Computed values

DFT (PBEsol) predicts that SnZnNa2SSe3 (Cm) has a formation energy per atom of -0.72 eV atom⁻¹.
hybrid DFT (HSE06) predicts that KB2AsO6 (R-3) (in the KB2SbO6 lattice) has a computed direct band gap of 5.228 eV, a GH of 41.00 GPa, a Hill-averaged Young's modulus of 95.44 GPa, a single-crystal elastic constant C11 of 221.0 GPa, a single-crystal elastic constant C12 of 23.71 GPa and a single-crystal elastic constant C13 of 7.86 GPa.
DFT-LDA gives In2Sc6N (Fm-3m) (biaxially strained by -1.5% in the (111) plane) a density of states within about 0.2 eV of the Fermi energy of 0.909 states/eV per atom.
DFT (r2SCAN) predicts that Ni3Rh4 (Cm) (under 7.5 GPa pressure) has a distance from nickel to the furthest atom in its first coordination sphere of 2.669 Å and a ΔV/V of -2.908 %.
B3PW91 gives ordered Sc0.6Al0.4N (I-4m2) a computed band gap of 3.60 eV.
SG4 gives NbZnAgO4 (I-4) (biaxially strained by +0.75% in the (001) plane) an average electron effective mass of 0.61 mₑ.
DFT (PBEsol) predicts that AlHgCuTe3 (Cm) has a bulk modulus B0 of 51 GPa.
optB88-vdW predicts that Bi2Sr3S4Te2 (R-3m) has a cell volume per atom of 29.8 Å3/atom.
DFT (PBEsol) predicts that Co2Fe2Mn3 (Fmmm) has a formation energy per atom of 0.10 eV atom⁻¹.
PET-MAD-S 1.6 (machine-learned potential) predicts that AlAgGeS4 (P1) has a transverse sound velocity vt of the polycrystalline aggregate of 2.077 km/s and a θD from the mean sound velocity of 243.7 K.
HSE06+D3 gives SOCl2 (P21/c) (under 1 GPa pressure) a cell volume per atom of 22.9 Å3/atom.
r²SCAN+D3(BJ) predicts that C4H6O (C2/c) (remark: without LO-TO splitting) has a maximum zone-center phonon frequency (no LO-TO splitting) of 3138 cm-1.
DFT (PBEsol) predicts that Ga2ZnY3 (I4/mmm) (I4/mmm atomic arrangement with 67% mixed pairs) has a formation energy per atom of -0.57 eV atom⁻¹.
DFT-LDA gives L12 PtFe3 (Pm-3m) (+4.5% strain applied along the [110] axis) an average band velocity magnitude at EF of 2.928 10⁵ m/s, a spin polarisation in the vicinity of the Fermi level of -51.94 % and a max. atomic spin moment ms of 2.722 μ_B. Experiment gives unstrained PtFe3 (Pm-3m) an ordered moment of 2.7 μB (for Fe).
PET-OMat-S (machine-learned potential) predicts that CrPt4Au3 (I4/mmm) has a cell volume per atom of 16.1 Å3/atom.
DFT (r2SCAN) predicts that CrMo8 (I4/mmm) has a density of 9.951 g/cm3, a mean NN distance of 2.679 Å, a length of lattice vector a of 9.356 Å, a lattice constant c of 3.125 Å and an average of the 14 shortest interatomic distances from the Mo site of 2.885 Å.
hybrid DFT (HSE06) gives Cu3NS4 (I-42m) (remark: doubtful) a computed direct band gap of 1.173 eV.
DFT (PBEsol) predicts that Ni2ZrCaSb2 (R3m) has a cell volume per atom of 19.7 Å3/atom.
DFT (PBEsol) gives L12 Co3Ti (Pm-3m) (+2.4% strain applied along the [111] axis) a length of lattice vector a of 3.569 Å, a density of 8.209 g/cm3, a mean NN distance of 2.499 Å, a d_min(Ti–first shell) of 2.499 Å and a distance from titanium to the furthest atom in its first coordination sphere of 2.548 Å. When unstrained Co3Ti (Pm-3m) is measured, a = 3.571 Å (diffraction).
hybrid DFT (HSE06) predicts that Ni3PtCo2Mn2 (C2/m) (remark: not the ground state; doubtful: it includes the strain energy of another functional's geometry) has a formation energy per atom of -0.10 eV atom⁻¹.
PBEsol+D3(BJ) gives CS2 (P42/mnm) (at 4 GPa) a computed band gap of 2.20 eV.
DFT (r2SCAN) predicts that wurtzite ZnTe (P63mc) (-1.6% biaxial strain in the (10-10) plane) has a harmonic average of the effective mass of holes over crystal directions of 0.296 mₑ, a strain energy per atom of 4.729 meV/atom and an average in-plane stress (tensile positive) of -1.638 GPa. Measurements on unstrained ZnTe (zincblende, F-43m) find a hole mass of 0.6 m_e.
SevenNet-l3i5 (machine-learned potential) gives CdTi2Sc2Sb (I4mm) a GH of 18.78 GPa, a Hill-averaged Young's modulus of 52.26 GPa, a single-crystal elastic constant C11 of 91.22 GPa, a single-crystal elastic constant C12 of 76.99 GPa, a single-crystal elastic constant C13 of 69.62 GPa and a single-crystal elastic constant C33 of 105.8 GPa.
N12-SX predicts that PbTlBr3 (R-3c) has a computed band gap of 3.14 eV.
LAK gives AuIr2LiO6 (R3) a density of states within about 0.2 eV of the Fermi energy of 0.620 states/eV per atom.
revM06 predicts that GaInZnSe3Te (P1) (uniaxial [100] strain of +2.4%, laterally clamped) has a computed direct band gap of 3.365 eV.
DFT (PBEsol) gives PtLi4O4 (I4/m) a cell volume per atom of 9.6 Å3/atom.
HSE06+D3 predicts that BiS2 (C2/m) has a density of 5.482 g/cm3, a mean NN distance of 2.389 Å, a length of lattice vector a of 12.13 Å, a b of 4.070 Å, a lattice constant c of 7.296 Å and a cell angle beta (conventional cell) of 113.3 deg.
DFT (PBEsol) predicts that Au3PSSe3 (Cm) has a formation energy per atom of 0.04 eV atom⁻¹.
DFT (PBEsol) gives Co7Nb2 (C2/m) (under 5 GPa pressure) a cell volume per atom of 11.4 Å3/atom.
DFT (PBEsol) gives AuAgK2S2 (Ama2) a transverse sound velocity vt of the polycrystalline aggregate of 1.908 km/s and a θD from the mean sound velocity of 218.8 K.
hybrid DFT (HSE06) predicts that Ir2PtCoGe2Si6 (Pm) (biaxially strained by -3% in the (001) plane) has a cell volume per atom of 14.9 Å3/atom.